First-principles data

trigonal InGa3Al2Sb6 in P3m1, neutral Sb monovacancy (site 5 of 6), supercell of 36 atoms; DFT (r2SCAN); average outward movement of the atoms coordinating the defect site -0.516 Å; maximum host-atom displacement 0.834 Å
TiGeO4 in Pmn21, (100) surface, 4.4 Å film; HSEsol; E_vac − E_CBM 5.23 eV
gamma-TiCu in P4/nmm, (100) surface, 6.3 Å film; DFT-PBE; work function φ 3.59 eV
monoclinic Sn3PtSe8 in C2/m; rev-vdW-DF2; cell volume per atom 25.0 Å³/atom
YLu2F9 in P-3m1, neutral Lu vacancy, 36-atom cell; DFT-PBEsol; average outward movement of the atoms coordinating the defect site 0.084 Å; maximum host-atom displacement 1.594 Å
trigonal In2AlP2As(11-20) slab in P3m1, film thickness 6.2 Å; DFT-PBE; E_vac − E_CBM 4.63 eV
Hf3ZrSn4S8Se8, 2D form; DFT-PBE; mixing energy relative to isostructural HfSnS2Se2 and ZrSnS2Se2 sheets -0.018 meV/atom
gallium(III) phosphide (GaP), thin (110)-oriented layer, ≈10-Å-thick layer; PBE+D4; valence band maximum below the vacuum level 5.30 eV
hawleyite (cadmium(II) sulfide), (110) face, film thickness 10.3 Å; hybrid DFT (HSE06); theoretical E_gap 2.63 eV; vs expt.: bulk CdS (sphalerite, F-43m): band gap = 2.42 eV (298 K)
titania(B) in C2/m, (001) face, film thickness 18.8 Å; MACE-MPA-0+D3(BJ) (machine-learned potential); surface energy γ 0.65 J/m2; vs expt.: TiO2 (rutile, P42/mnm): mean surface energy = 2.2 J/m² (anhydrous surface)
cubic Mn3Ge in Pm-3m; DFT-PBEsol; DOS near E_F (about ±0.2 eV) 1.106 states/eV per atom; spin polarization ratio near the Fermi energy 64.44 %; maximum site-projected spin moment 1.637 μ_B; vs expt.: ordered moment = 0.87 μB (powder, for Mn, saturation magnetisation per Mn)
In5AlAs6 in P1, Ge substituting for As (site 4 of 6), 1 in 12; DFT (r2SCAN); ΔE_sub 1.55 eV
ilmenite-type cobalt metatitanate(0001) slab, film thickness 4.7 Å; DFT-PBE; average nearest-neighbor distance ⟨d_NN⟩ 1.863 Å; vertical distance between the film's topmost and bottommost nuclei 2.476 Å; closest atom–atom distance 1.845 Å
antimony oxysulfide (Sb2OS2), 2D form; SCAN; valence band maximum below the vacuum level 5.59 eV
rhombohedral MgZnSiGeO6 in R3; DFT (r2SCAN) (remark: doubtful: it includes the strain energy of another functional's geometry); ΔE_f -2.39 eV atom⁻¹
wurtzite zinc(II) sulfide in P63mc; DFT-PBEsol; cell volume per atom 19.2 Å³/atom; vs expt.: volume = 19.81 Å³/atom (diffraction)
orthorhombic Mg4ZnO5 in Immm; DFT-PBEsol; softest optical mode frequency at q = 0 (negative if unstable) 136.7 cm-1
InGaN2 in R3m, (11-20) surface, 10.1 Å film; HSE06@PBE; theoretical E_gap 1.51 eV; vs expt.: In0.5Ga0.5N (alloy, wurtzite, P63mc): band gap = 1.75 eV (film, 295 K, optical absorption)
SC16 GaAs in Pa-3, neutral As vacancy, 32-atom cell, Ga-rich; PET-MAD-S 1.6 (machine-learned potential); ΔE_f 1.90 eV
beta-trisilicon tetranitride, neutral Si monovacancy, supercell of 28 atoms; hybrid DFT (HSE06); theoretical widest band gap in the vicinity of the Fermi level 4.057 eV; theoretical HOMO-LUMO energy gap ΔE_HL 0.000 eV; total spin magnetic moment of the cell 2.001 μ_B; maximum site-projected spin moment 0.777 μ_B; vs expt.: undoped Si3N4 (amorphous): band gap = 5.0 eV (298 K)
monoclinic Ge2SiN4 in Cc, substitutional In impurity at the Ge site (site 1 of 2), 1 in every 8 substituted; mBJ; total spin magnetic moment of the cell 1 μ_B; maximum site-projected spin moment 0.493 μ_B
cubic molybdenum (Mo) in Im-3m, (110) face, film thickness 19.8 Å; MACE-MPA-0 (machine-learned potential); surface energy γ 2.76 J/m2; vs expt.: Mo (Im-3m): mean surface energy = 2.6 J/m²
monoclinic lithium metahafnate (Li2HfO3) in C2/c, (010) face, film thickness 4.5 Å; DFT-PBEsol; surface energy γ 2.93 J/m2
tetragonal Mo6MnFeAl4 in I4mm; DFT (LDA) (remark: doubtful: it includes the strain energy of another functional's geometry); ΔE_f -0.14 eV atom⁻¹